Simulation summary

| Compound | Symmetry | Case | Functional | Remark | Result | measured |
|---|---|---|---|---|---|---|
| Ca<sub>3</sub>SiSe | Imma, No. 74 | -1% biaxial strain in the (001) plane | r²SCAN | - | atomic volume 31 A^3/atom | - |
| SbTe<sub>4</sub> | P4/mcc, No. 124 | on the lattice of NbTe4 | PET-OMAD-S (machine-learned potential) | - | lowest zone-centre optic mode frequency (negative when imaginary) -28.97 cm⁻¹ | - |
| TiSnSe<sub>4</sub> | Imma, No. 74 | - | PBEsol | - | atomic volume 25 A^3/atom | - |
| SiGe<sub>5</sub>N<sub>8</sub> | Pm, No. 6 | - | PET-MAD-S 1.6 (machine-learned potential) | - | atomic volume 12 A^3/atom | - |
| SrPbTi<sub>2</sub>O<sub>6</sub> | Pmm2, No. 25 | +2.4% biaxial strain in the (100) plane | PBEsol | - | lowest zone-centre optic mode frequency (negative when imaginary) -71.60 cm⁻¹; average ε<sub>∞</sub> 6.408; long-wavelength index of refraction (isotropic average) 2.531 | Pb0.5Sr0.5TiO3 (alloy): refractive index 2.27 (film, at 532 nm) |
| NaLaS<sub>2</sub> | I4<sub>1</sub>/amd, No. 141 | - | PBEsol | - | E<sub>form</sub> -1.9 eV per atom | - |
| TiCoNi<sub>2</sub>Al<sub>2</sub> | Amm2, No. 38 | at 8 GPa | PBEsol | - | density of states N(E) averaged over approximately E<sub>F</sub> ± 0.2 eV 0.623 states/eV per atom | - |
| columbite TiO<sub>2</sub> | - | - | GFN1-xTB (tight binding) | - | direction-averaged hole mass m<sub>h</sub> (harmonic mean) 1.050 m_0 | TiO2 (anatase, I41/amd): hole mass 0.8 m_e |
| Sn<sub>2</sub>BiTaO<sub>6</sub> | R-3, No. 148 | - | PBEsol | - | atomic volume 15 A^3/atom | - |
| BaSnZr<sub>2</sub>O<sub>6</sub> | Pmm2, No. 25 | -0.5% biaxial strain in the (001) plane | PBEsol | - | calculated VBM–CBM gap 2.8 eV | - |
| Hf<sub>2</sub>Au<sub>3</sub>Ga<sub>3</sub> | Amm2, No. 38 | -0.8% uniaxial strain along [001] | PBEsol | - | longest Ga–neighbour distance in the first coordination sphere 3.154 angstrom; average strain perpendicular to the loading direction 0.314 % | - |
| Ge<sub>2</sub>Sn | P-3m1, No. 164 | - | r²SCAN | - | lowest zone-centre optic mode frequency (negative when imaginary) 45.62 cm⁻¹ | - |
| ScInAlN<sub>3</sub> | P3m1, No. 156 | - | LDA | doubtful | direction-averaged hole mass m<sub>h</sub> (harmonic mean) 0.702 m_0 | - |
| Sc<sub>5</sub>AlIn<sub>2</sub>N<sub>8</sub> | P2, No. 3 | -2.25% biaxial strain in the (001) plane | PBE | doubtful | m<sub>e</sub>* 0.45 m_0 | - |
| Fe<sub>3</sub>Co<sub>6</sub>InAl<sub>2</sub> | Immm, No. 71 | - | MACE-MPA-0 (machine-learned potential) | - | compression modulus 202 GPa | - |
| NaCl-type YS | - | - | LDA | - | atomic volume 20 A^3/atom | volume 20.65 Å³/atom (diffraction) |